* In6AlP4As3 in Cm, monoclinic, neutral aluminum-on-arsenic antisite (site 1 of 3), 42-atom host supercell: PBEsol (remark: doubtful) net spin moment of the cell 0.222 μB, largest spin moment on one atom 0.027 μB
* (100) EuAgSeF surface in P4/nmm, tetragonal, slab thickness = 10.2 Å: PBEsol calculated band gap 0.00 eV; vs expt.: bulk EuAgSeF (P4/nmm): band gap = 2.11 eV (powder, diffuse reflectance spectroscopy)
* intermetallic Hf2MoPd in Fm-3m, cubic: r²SCAN+D3(BJ)+SOC calculated band gap 0.00 eV
* SnSi3C in R3m: PET-OMat-S (machine-learned potential) volume 18.7 Å³/atom
* intermetallic YRhZn4 in F-43m, cubic, neutral zinc vacancy, 24-atom supercell, elemental reference states: LDA (remark: doubtful: it includes the strain energy of another functional's geometry) defect formation energy 1.79 eV
* orthorhombic SiSe2 in Ibam, Pt substituting for Si, 1 in 12: SG4 (remark: doubtful: it includes the strain energy of another functional's geometry) substitution energy 2.26 eV
* K6CuSi2O8 in P-1, triclinic, fluorine substitutional on oxygen (site 4 of 4), 1 in every 16 substituted: PBEsol+DMFT largest lasting moment of a d shell in the paramagnet 0.825 μB, largest instantaneous moment of a d shell 0.930 μB
* (110) intermetallic ScCoPtGa surface in F-43m, cubic, slab thickness = 4.3 Å: r2SCAN (remark: doubtful: it includes the strain energy of another functional's geometry) surface energy 1.50 J/m2
* HfTaNbWSi2 in Cm, monoclinic: PBEsol volume 16.0 Å³/atom
* intermetallic MgZr3 in R-3m, rhombohedral: PET-MAD-S 1.6 (machine-learned potential) lowest optical phonon at the zone centre (negative if imaginary) 44.11 cm⁻¹
* intermetallic Pt4AgZn5 in P4/mmm, tetragonal: PET-OMAD-S (machine-learned potential) (remark: without LO-TO splitting) top optical phonon 216 cm-1
* (100) Sc3SiN surface in P4/mbm, tetragonal, slab thickness = 6.0 Å: LDA density of states within about 0.2 eV of the Fermi level 1.237 states/eV per atom
* Nb2Pt3S6Se4 in P3m1, trigonal, aluminum substitutional on niobium (next to 6 S), 1 in every 6 substituted: HSE06 density of states within about 0.4 eV of the Fermi level 0.196 states/eV per atom
* intermetallic TiNbVSn in F-43m, cubic, neutral niobium-on-titanium antisite, 32-atom supercell, elemental reference states: PET-OMat-S (machine-learned potential) defect formation energy 0.78 eV
* GaAl3P3As in Pm, neutral As vacancy, 32-atom cell: revTPSS (remark: doubtful) net spin moment of the cell 0.446 μB, largest spin moment on one atom 0.069 μB
* (110) intermetallic Y2ZnIn surface in P4/mmm, tetragonal, slab thickness = 5.1 Å: PBEsol surface energy 1.16 J/m2
* Au3Ag7Al in P3, neutral Au vacancy, 33-atom cell: TM density of states within about 0.4 eV of the Fermi level 0.297 states/eV per atom
* (110) Y5P4S surface in I4/m, tetragonal, slab thickness = 12.5 Å: SevenNet-0 (machine-learned potential) surface energy 1.10 J/m2
* barium vanadium fluoride (BaV2F12) in P1, triclinic, nanosheet, 1L: r²SCAN+D3(BJ) electron affinity 6.92 eV
* (110) intermetallic Rh8Al surface in I4/mmm, tetragonal, slab thickness = 17.0 Å: r²SCAN+D3(BJ) (remark: doubtful: it includes the strain energy of another functional's geometry) surface energy 2.87 J/m2
* niobium iron silicide (Nb5Fe4Si4) in I4/m, tetragonal, neutral iron-on-silicon antisite, 26-atom supercell, elemental reference states: HSE06 (remark: doubtful: it includes the strain energy of another functional's geometry) defect formation energy -5.48 eV
* intermetallic FePt2Zn in P4/mmm, tetragonal: PBEsol lowest optical phonon at the zone centre (negative if imaginary) 82.05 cm⁻¹
* (001) intermetallic CrPd5Au6 surface in Immm, orthorhombic, slab thickness = 17.9 Å: r2SCAN (remark: not the ground state) mean distance to the nearest neighbour 2.797 Å, distance between the film's outermost nuclei 16.07 Å, shortest distance between two atoms 2.747 Å
* strontium platinum copper silicide (SrPt2CuSi2) in P-3m1, trigonal, lead substitutional on silicon, 1 in every 8 substituted: SOGGA density of states within about 0.4 eV of the Fermi level 0.351 states/eV per atom